Computed values

When Hg2CaCs3Cl9 (space group No. 164) is calculated with r²SCAN with spin–orbit coupling, the r2SCAN-calculated gap including spin-orbit effects is 1.69 eV.

When Y2I2Cl (space group No. 12) is calculated with r²SCAN with spin–orbit coupling, the r2SCAN-calculated gap including spin-orbit effects is 0.71 eV.

When Zr4AcLa3O14 (space group No. 166) is calculated with r²SCAN with spin–orbit coupling, the r2SCAN-calculated gap including spin-orbit effects is 4.59 eV.

When LuScO2I2 (space group C2/m) is calculated with r²SCAN with spin–orbit coupling, the r2SCAN-calculated gap including spin-orbit effects is 2.55 eV.

We ran r²SCAN with spin–orbit coupling on InGe2TaO8 (space group No. 119) and found that its r2SCAN-calculated gap including spin-orbit effects is 4.19 eV.

In the lab, SnCsCl3 (P21/c) shows an optical gap of 3.33 eV (at room temperature, by UV-visible absorption spectroscopy, on a powder). We ran r²SCAN with spin–orbit coupling on monoclinic SnCsCl3 and found that its r2SCAN-calculated gap including spin-orbit effects is 3.14 eV.

We ran r²SCAN with spin–orbit coupling on LaAl(PO4)2 (space group P-3) and found that its r2SCAN-calculated gap including spin-orbit effects is 4.92 eV.

When C30H34P2S2 (space group No. 1) is calculated with r²SCAN with spin–orbit coupling, the r2SCAN-calculated gap including spin-orbit effects is 2.02 eV.

When Hf2ON2 (space group No. 1) is calculated with r²SCAN with spin–orbit coupling, the r2SCAN-calculated gap including spin-orbit effects is 2.39 eV.

We ran r²SCAN with spin–orbit coupling on Sr2RhF7 (space group P21/c) and found that its r2SCAN-calculated gap including spin-orbit effects is 2.54 eV.

We ran r²SCAN with spin–orbit coupling on TiSc2O5 (space group No. 36) and found that its r2SCAN-calculated gap including spin-orbit effects is 3.72 eV.

When CsBiSe2 (space group R-3m) is calculated with r²SCAN with spin–orbit coupling, the r2SCAN-calculated gap including spin-orbit effects is 0.91 eV.

We ran r²SCAN with spin–orbit coupling on C22H42 (space group No. 2) and found that its r2SCAN-calculated gap including spin-orbit effects is 4.81 eV.

We ran r²SCAN with spin–orbit coupling on ZnMgSe2 (space group No. 115) and found that its r2SCAN-calculated gap including spin-orbit effects is 2.36 eV.

We ran r²SCAN with spin–orbit coupling on PbRbClF2 (space group No. 63) and found that its r2SCAN-calculated gap including spin-orbit effects is 4.33 eV.

We ran r²SCAN with spin–orbit coupling on RbAgPbCl6 (space group P312) and found that its r2SCAN-calculated gap including spin-orbit effects is 0.72 eV.